Simulation summary

tetragonal CsCuF4 [I4/mcm], spin-restricted; DFT (r2SCAN); ρ 3.83 g/cm^3; cohesive energy of the solid 3.49 eV atom⁻¹
YN [Cmcm]; DFT-PBE; volume 17 A^3/atom [measured: YN (Fm-3m): volume = 14.50 Å³/atom (diffraction)]
orthorhombic Sr3BiFe4O12 [Pmm2]; r2SCAN+U; calculated VBM–CBM gap 0.0 eV
orthorhombic Ca3Zn5Ge [Imm2]; PBEsol, Reuss's bound at 300 K; Reuss-averaged bulk modulus at 300 K (PBEsol) 49 GPa
tetragonal ReMn7N2 [P4/mmm]; DFT (r2SCAN); volume 12 A^3/atom
monoclinic V4C2N [C2], compare: mixture; DFT (LDA); calculated E_g (LDA) 0.00 eV
tetragonal BiPO4 [I41/amd]; r2SCAN+rVV10; volume 13 A^3/atom [measured: BiPO4 (P21/m): volume = 13.44 Å³/atom (diffraction)]
CoCl2·2H2O [C2/m]; r2SCAN+U+rVV10; volume 12 A^3/atom [measured: volume = 12.02 Å³/atom (5 K, diffraction)]
monoclinic Mn4O(CN2)3 [C2]; DFT (r2SCAN); largest altermagnetic splitting between spin-up and spin-down bands 0.36 eV; average AM spin splitting 0.054 eV; stabilization energy of the best altermagnetic state over the best non-altermagnetic state 15.4 meV per magnetic atom
tetragonal PdCu2 [I4/mmm]; DFT (r2SCAN); ΔH_f -0.1 eV atom⁻¹
cubic HgCd(CN)4 [P-43m]; DFT (r2SCAN); ρ 2.67 g/cm^3; energy relative to competing phases 475 meV/atom; cohesive energy of the solid 4.65 eV atom⁻¹
V2ZnC [P63/mmc]; DFT (r2SCAN); shear elastic modulus 110 GPa; Young's modulus of elasticity 273 GPa
orthorhombic LaSeBr [Pbca]; r2SCAN+rVV10; calculated VBM–CBM gap 2.6 eV
monoclinic RuO(PO4) [C2/c]; DFT (r2SCAN); total magnetic moment per atom 0.0 μB/atom
monoclinic Ba3Be2Si2O9 [C2], temperature: 1200; PET-MAD, by classical dynamics at 300 K; linear expansion coefficient α at 300 K from uMLIP molecular dynamics 12.6 ppm/°C
rhombohedral ZnIn2S4 [R3m]; hybrid DFT (HSE06); calculated VBM–CBM gap 1.1 eV [measured: ZnIn2S4 (phase not stated): optical gap = 2.43 eV (powder, direct, hydrothermal microspheres, UV-Vis DRS Tauc plot)]